Formula	Symmetry	Case	Method	Remark	Result	lab value
In2VPO8	Amm2	-	DFT-PBEsol	-	ε(0) 9	-
alpha-platinum dioxide	P6_3mc, No. 186	atomically thin sheet, 3 layers	PBE+D3(BJ)	doubtful	ionisation energy 6.9 eV	-
intermetallic NiFe	R-3m, No. 166	-	DFT-PBE	-	unit cell dimension a 2.519 Å; unit-cell edge length c 12.39 Å	-
C3 Hf3 N3 Nb2 Zr1	Pm, No. 6	-	PET-OMat-S (machine-learned potential)	-	heat of formation -1.3 eV/atom	-
WMoSSe3	Pmn21	sheet, 1 layer	PBE+D3(BJ)	-	cleavage energy 0.6 J m⁻²	-
Al1 As1 B2 P2(11-20) surface	P3m1, No. 156	3.5 Å film	PBE+D3(BJ)	-	calculated minimum direct energy gap 1.568 eV	-
ZnGeP2	P-4m2	neutral Ge vacancy, 32-atom cell, from the pure elements	DFT-PBEsol	-	energy of formation 3.9 eV	-
sodium manganese arsenide NaMnAs	P4/nmm, No. 129	-	DFT-PBE	-	highest spin moment of any atom 3.432 μ_B	ordered moment 4 μB (tetragonal Cu2Sb-type, powder, for Mn, neutron diffraction)